Simulation summary

crystal & space group & system & theory & remark & result & lab value \\
\hline
Sc$_{3}$YAl$_{2}$N$_{6}$ & No. 164 & - & DD-RSH-CAM & - & calculated energy band gap 1.33 eV & - \\
BaSrPtI & P21/m & - & WC & doubtful: it includes the strain energy of another functional's geometry & formation enthalpy -1.18 eV/atom & - \\
Sr$_{2}$ScNbO$_{6}$ & No. 12 & +1.2% shear strain between [001] and [010] & GGA-PBEsol & - & lowest optical phonon frequency at Γ (imaginary shown as negative) 66.36 cm⁻¹; mean high-frequency relative permittivity 4.979; directionally averaged long-wavelength refractive index 2.231 & - \\
Sr5CaAg4Zn2 & C2/m & at 8 GPa & GGA-PBEsol & - & lowest optical phonon frequency at Γ (imaginary shown as negative) 25.55 cm⁻¹ & - \\
BaMgPd$_{2}$Zn$_{2}$ & No. 164 & - & r²SCAN & - & lattice parameter a 4.431 Å; c 7.588 Å; mass density 6.502 g/cm3; average nearest-neighbor distance ⟨d$_{NN}$⟩ 2.777 Å & - \\
CaZrGeO$_{5}$ & No. 15 & +1.6% biaxial strain in the (001) plane & r²SCAN & - & static dielectric constant 21.4 & - \\
PbZnS$_{2}$ & No. 166 & - & GGA-PBEsol & - & V/N 20.3 A^3/atom & - \\
Ag5Cu3 & P4/mmm & +1.5% uniaxial strain along [110] & EAM (force field) & without LO-TO splitting & highest phonon wavenumber at q = 0 (without LO–TO splitting) 236 cm⁻¹ & - \\
NaAuS$_{2}$ & No. 127 & - & BEEF-vdW & - & elastic constant C$_{44}$ -4.50 GPa & - \\
NbPt$_{3}$ & No. 194 & on the lattice of NbIr3 & GGA-PBEsol & - & electronic DOS in a window of about ±0.2 eV centered on the Fermi energy 0.656 states/eV per atom & - \\
CeZrPd$_{2}$Sb$_{2}$ & No. 164 & - & MACE-MPA-0 (machine-learned potential) & not the ground state & Voigt–Reuss–Hill shear modulus 38.41 GPa; Young's modulus E in the Hill approximation 101.2 GPa; elastic constant C$_{11}$ 179.7 GPa; elastic constant C$_{12}$ 76.77 GPa; elastic constant C$_{13}$ 67.95 GPa; elastic constant C$_{33}$ 94.72 GPa & - \\
Nb$_{4}$CN & No. 12 & - & r²SCAN & - & mass density 7.923 g/cm3; average nearest-neighbor distance ⟨d$_{NN}$⟩ 2.181 Å; lattice parameter a 11.23 Å; b lattice parameter 3.129 Å; c 5.419 Å; angle between the a and c axes of the conventional cell 118.9 ° & - \\
Mg$_{3}$Hg$_{4}$S$_{5}$Se$_{2}$ & No. 160 & - & HSEsol & - & calculated energy band gap 1.05 eV & - \\
Sr$_{4}$As$_{2}$HBr & No. 166 & - & HSEsol & - & calculated lowest direct bandgap 2.208 eV & - \\
YRuO3 & Pnma & +0.8% biaxial strain in the (010) plane & MACE-MPA-0 (machine-learned potential) & without LO-TO splitting & highest phonon wavenumber at q = 0 (without LO–TO splitting) 517 cm⁻¹ & - \\
6H-SiC & No. 186 & +2.4% biaxial strain in the (0001) plane, other dimensions held & GFN1-xTB (tight binding) & - & energy relative to the unstrained structure 20.15 meV/atom; mean in-plane stress (negative in compression) 11.32 GPa & - \\
RbK2Br3 & P-3m1 & - & r²SCAN & - & V/N 37.8 A^3/atom & - \\
HfCu2Al & P63/mmc & - & HSE & doubtful: it includes the strain energy of another functional's geometry & formation enthalpy -0.32 eV/atom & - \\
FeCo$_{3}$Pd$_{2}$ & No. 10 & on the lattice of FeCo3Ni2 & HISS & - & electronic DOS in a window of about ±0.2 eV centered on the Fermi energy 0.243 states/eV per atom; spin polarization around the Fermi energy -28.81 %; maximum site-projected spin moment 3.335 μB & - \\
Ir5Ni & P4/mmm & - & r²SCAN & - & V/N 13.6 A^3/atom & - \\
CaAgAsO$_{4}$ & No. 63 & - & r2SCAN+D3(BJ) & - & formation enthalpy -1.87 eV/atom & - \\
In$_{2}$Ga$_{3}$As$_{2}$Sb$_{3}$ & No. 160 & -1% biaxial strain in the (10-10) plane & r²SCAN & without LO-TO splitting & highest phonon wavenumber at q = 0 (without LO–TO splitting) 255 cm⁻¹ & - \\
CdHgZn4S4Se2 & Cm & - & SevenNet-l3i5 (machine-learned potential) & - & v$_{t}$ (polycrystal) 2.015 km s⁻¹; Debye temperature (elastic) 236.2 K & - \\
K$_{4}$Na$_{2}$PSb & No. 187 & - & PET-OMat-S (machine-learned potential) & - & formation enthalpy -0.35 eV/atom & - \\
2H-Ge & - & +2% uniaxial strain along [1-100] & LDA & - & V/N 23.0 A^3/atom & unstrained Ge (Fd-3m): volume 22.63 Å³/atom (298 K, diffraction) \\
NaK$_{2}$OCl & No. 127 & - & v2-sregTM & doubtful & hole effective mass m$_{h}$* harmonically averaged over directions 1.437 mₑ & - \\
WCu$_{2}$In & No. 123 & - & HSE & - & lowest optical phonon frequency at Γ (imaginary shown as negative) 92.24 cm⁻¹ & - \\
KTaO$_{3}$ & No. 221 & +1% uniaxial strain along [110] & LDA & - & calculated energy band gap 1.97 eV & KTaO3 (Pm-3m): band gap 3.6 eV (n-type) \\
CsKFeGeTe$_{4}$ & No. 23 & - & LDA & - & formation enthalpy -0.39 eV/atom & - \\
AgIn3P2Se2 & P-4m2 & - & GGA-PBEsol & - & elastic constant C$_{44}$ 26.08 GPa; ν (Hill average) 0.343; longitudinal sound velocity v$_{l}$ (polycrystalline) 4.063 km s⁻¹; v$_{t}$ (polycrystal) 1.984 km s⁻¹; Debye temperature (elastic) 223.0 K & - \\
TaNb$_{3}$AsBi$_{3}$ & No. 25 & +2.4% uniaxial strain along [010] & r²SCAN & - & lattice parameter a 3.653 Å; b lattice parameter 3.813 Å; c 12.49 Å; mass density 11.08 g/cm3; average nearest-neighbor distance ⟨d$_{NN}$⟩ 2.787 Å; shortest Ta–neighbor distance in the first coordination shell 2.847 Å & - \\
TaPd & P4/nmm & +0.8% uniaxial strain along [100] & SevenNet-0 (machine-learned potential) & without LO-TO splitting & highest phonon wavenumber at q = 0 (without LO–TO splitting) 188 cm⁻¹ & - \\